Crystal	Space group	Case	Theory	Remark	Result	measured
rhombohedral C₈Ta₅Zr₃	R3̄m	-	GGA-PBEsol	-	average volume per atom 11.6 Å3/atom	-
rocksalt SrTe	Fm3̄m	(001) in-plane biaxial strain of +3%	HSE06@PBE	-	calculated direct band gap 3.271 eV	unstrained SrTe (Fm-3m): smallest direct gap = 3.6 eV (optical spectroscopy)
hexagonal diamond (C)	-	(0001) in-plane biaxial strain of -2%	SCC-DFTB (tight binding)	-	softest optical mode frequency at q = 0 (negative if unstable) 579.9 cm^-1	-
3R-CuInO₂	-	(112̄0) in-plane biaxial strain of +0.8%	PBEsol+D3	without LO-TO splitting	maximum zone-center phonon frequency (no LO-TO splitting) 644 cm^-1	unstrained CuInO2 (3-layer polytype, R-3m): highest zone-centre phonon = 678 cm⁻¹ (powder, Raman)
MnFePtPd	Cmmm	-	GGA-PBEsol	-	total magnetic moment per atom 1.80 Bohr magnetons per atom	-
orthorhombic ordered Hf₀.₂₅Ti₀.₇₅O₂	Cmmm	-	GW (G₀W₀@PBE)	-	calculated direct band gap 3.594 eV	-
rhombohedral ordered AlAs₀.₅Sb₀.₅	R3m	-	PBEsol+D3(BJ)	-	directional harmonic mean hole mass ⟨1/mh*⟩⁻¹ 0.170 mₑ	-
rhombohedral AlBN₂	R3m	-	PET-MAD-S 1.6 (machine-learned potential)	-	average volume per atom 8.2 Å3/atom	-
cubic perovskite O₃PbTi	-	-	PET-OMat-S (machine-learned potential)	without LO-TO splitting	maximum zone-center phonon frequency (no LO-TO splitting) 461 cm^-1	O3PbTi (tetragonal, P4mm): highest zone-centre phonon = 794 cm⁻¹ (single crystal, A1(LO3) mode, Raman)
trigonal Cu₂Pt	P3̄m1	(0001) in-plane biaxial strain of +1%	PET-MAD-S 1.6 (machine-learned potential)	-	average volume per atom 13.2 Å3/atom	-
cubic BaHfMoO₆	F4̄3m	-	GGA-PBE	-	average volume per atom 14.6 Å3/atom	-
monoclinic Al₄AsPSb₂	Pm	46% unlike-species pairs, Pm ordering	GGA-PBE	-	average volume per atom 25.9 Å3/atom	-